crystal	symmetry	system	measured	theory	result
La3AgSnS7	#173	-	-	HSE06	calculated bandgap 2.97 eV
Ca3MoO6	#148	sulfur at an interstitial site	-	r2SCAN, against HSE06's band edges	donor transition level below the conduction band minimum 1.34 eV; energy separation between the deepest defect level and the nearest band edge 1.62 eV
Na2SiO3	Cmc21	-	formation enthalpy -1600 kJ/mol (298 K, Kubaschewski's thermochemical tables)	r2SCAN	formation enthalpy -2.56 eV atom⁻¹
V4GaC2	Cmcm	compare: mixture	-	RPBE	GGA-RPBE atomic volume 11.59 A^3/atom; ΔEf (RPBE) -0.421 eV atom⁻¹; maximum atomic moment m_max at the RPBE level 0.00 μ_B